Simulation summary

We ran DFT-PBEsol on SnSbF in P-6m2 (at 2 GPa) and found that its density of electronic states g(E) within roughly 0.2 eV on either side of the Fermi level is 0.460 states/eV per atom and its average band velocity magnitude at EF is 7.148 10⁵ m/s.
When hexagonal Au1 B1 Si1 in P6₃/mmc is calculated with DFT (LDA), the cell volume per atom is 13 Å3/atom.
We ran PBE+U on tetragonal Cs3 F5 Ni1 in P4/mbm and found that its cell volume per atom is 24 Å3/atom.
When orthorhombic O2 Si1 in P2₁2₁2₁ (-0.75% isotropic strain within the (100) plane) is calculated with Vashishta (force field), the cell volume per atom is 13 Å3/atom. Measurements on unstrained O2 Si1 (P212121) find a volume of 15.57 Å³/atom (diffraction).
We ran DFT-PBEsol on a sheet of Ge1 Se1 (+2% in-plane uniaxial strain perpendicular to the shortest lattice vector, other dimensions fixed) and found that its ΔE vs. the undeformed cell is 1.214 meV per atom and its uniaxial membrane stress (negative in compression) is 0.600 N/m.
When orthorhombic Ag1 Al4 Ni3 in Cmmm is calculated with DFT-PBEsol, the density of electronic states g(E) within roughly 0.2 eV on either side of the Fermi level is 0.326 states/eV per atom.
When tetragonal C1 Hf2 Si1 in P4/mmm is calculated with DFT-r2SCAN, the bulk elastic modulus is 161 GPa.
We ran DFT-PBEsol on Ba3ZrTi2Se9 in P4mm and found that its cell volume per atom is 26 Å3/atom.
When tetragonal ordered Hf₀.₂₅Zr₀.₇₅S₂ in I4̄2m is calculated with DFT-r2SCAN, the cell volume per atom is 21 Å3/atom.
We ran DFT-r2SCAN on rhombohedral B2 Fe1 N3 in R32 (spin-unpolarized) (remark: doubtful: it includes the strain energy of another functional's geometry) and found that its relative energy vs. the run started from ferromagnetic order is 176.2 meV per Fe atom.
When tetragonal Sr₂MgWO₆ is calculated with DFT (LDA), the unit-cell edge length a is 5.497 Å, the lattice parameter c is 7.902 Å, the calculated density is 6.668 g/cm^3, the average nearest-neighbor distance is 2.054 Å, the shortest O–X distance (X in the first shell) is 1.913 Å and the d_max from O to its first coordination shell is 2.033 Å. Experimentally, Sr2MgWO6 (I4/m) has a = 5.588, c = 7.949 Å (295 K, X-ray diffraction).
When hexagonal Mo1 N2 Ti1 in P6̄m2 is calculated with DFT-PBE, the unit-cell edge length a is 2.882 Å, the lattice parameter c is 11.05 Å, the calculated density is 7.178 g/cm^3, the average nearest-neighbor distance is 2.153 Å, the shortest N–X distance (X in the first shell) is 2.128 Å and the d_max from N to its first coordination shell is 2.196 Å.